Calculated properties

| formula | space group | case | theory | remark | result | lab value |
|---|---|---|---|---|---|---|
| hcp Ru | #194 | at a pressure of 4 GPa | PBEsol | - | cell volume per atom 13.2 Å³/atom | Ru (P63/mmc) at ambient pressure: volume 13.57 Å³/atom (diffraction) |
| AgCoO₂ | #166 | -0.75% uniaxial deformation along [0001] | r2SCAN | - | strain energy 0.749 meV atom⁻¹; uniaxial tensile stress (negative in compression) -2.922 GPa | - |
| HfTi₄Se₁₀ | #164 | at a pressure of 3 GPa | GFN1-xTB (tight binding) | doubtful: it relaxed to a cell whose proportions differ from the given one's by over 8% | cell volume per atom 19.4 Å³/atom | - |
| Fe3SSe2 | P-6m2 | -1.6% uniaxial strain along [1-100] | PBE | - | net spin moment 1.08 μ_B/atom | - |
| SrCo₂O₃ | #65 | - | PBE | - | electronic DOS in a window of about ±0.2 eV centered on the Fermi energy 0.898 states/eV per atom; spin polarisation near the Fermi level -70.81 %; maximum atom-resolved spin moment 1.507 Bohr magnetons | - |
| hexagonal La2O3 | P-3m1 | +6.75% shear strain between [1-100] and [11-20] | GW (G0W0 from PBE) | - | computed Eg 5.30 eV | unstrained La2O3 (hexagonal, P-3m1): band gap 5.8 eV |
| CdSnO₂ | #99 | - | r2SCAN+D3(BJ) | - | computed lowest direct bandgap 1.275 eV | - |
| SrCuSb | P63/mmc | +2% biaxial strain in the (0001) plane | PBEsol | - | electronic DOS in a window of about ±0.2 eV centered on the Fermi energy 0.044 states/eV per atom; strain energy 8.113 meV atom⁻¹ | - |
| Sc₂GaAlO₆ | #146 | - | LDA | - | CBM effective mass 2.37 m0 | - |
| fcc Pd | - | - | PBEsol | - | cell volume per atom 14.6 Å³/atom | volume 14.75 Å³/atom (diffraction) |
| BaMg2Bi2 | P-3m1 | - | TPSS | - | computed Eg 0.66 eV | - |
| TlInS₃ | #160 | - | MACE-MPA-0+D3(BJ) (machine-learned potential) | - | cell volume per atom 22.2 Å³/atom | - |